Simulation summary

BaPb3S4 (P4/mmm)
functional: AM05
remark: doubtful: the cell is unstable against strain in DFT
elastic modulus C44: 15.28 GPa
νH: 0.282

coronene (P21/c, no. 14), at a pressure of 3 GPa
functional: rVV10
computed band gap: 2.0 eV
measured: C24H12 (P21/c): optical gap = 2.8 eV (film, 100 nm, electron energy-loss spectroscopy)